DFT (r2SCAN) gives Ba6Mg23 (Fm-3m) a computed E$_{gap}$ of 0.00 eV.
DFT (r2SCAN) predicts that In$_{4}$Hf$_{3}$ (P4/mbm) has a computed E$_{gap}$ of 0.00 eV.
Experiment gives ZrCuNaSe3 (Pnma) an optical gap of 1.0 eV (at an unstated temperature, by diffuse reflectance, on a powder). DFT (r2SCAN) gives ZrCuNaSe$_{3}$ (Cmcm) (spin polarization neglected) a computed E$_{gap}$ of 0.47 eV.
DFT (r2SCAN) gives Zr27TiTe26 (P-6m2) a computed E$_{gap}$ of 0.00 eV.